Al3Ag (P4/mmm, No. 123), on the lattice of Ru3Ag / PBE (remark: doubtful) / density of states within about 0.2 eV of the Fermi level: 0.296 states/eV per atom / mean Fermi velocity: 9.577 10⁵ m/s
CaF2 (Fm-3m) / PBE+D3(BJ) / volume: 14 Å³ per atom; vs measured: volume = 13.59 Å³/atom (298 K, diffraction)
zinc-blende CdTe (F-43m, No. 216), -1.5% biaxial strain in the (110) plane / PET-OMAD-S (machine-learned potential) / volume: 34 Å³ per atom; vs measured: unstrained CdTe (F-43m): volume = 34.01 Å³/atom (diffraction)
Ba2Si (Pnma, No. 62), on the lattice of Sr2Si / PBEsol / calculated band gap: 0.0 eV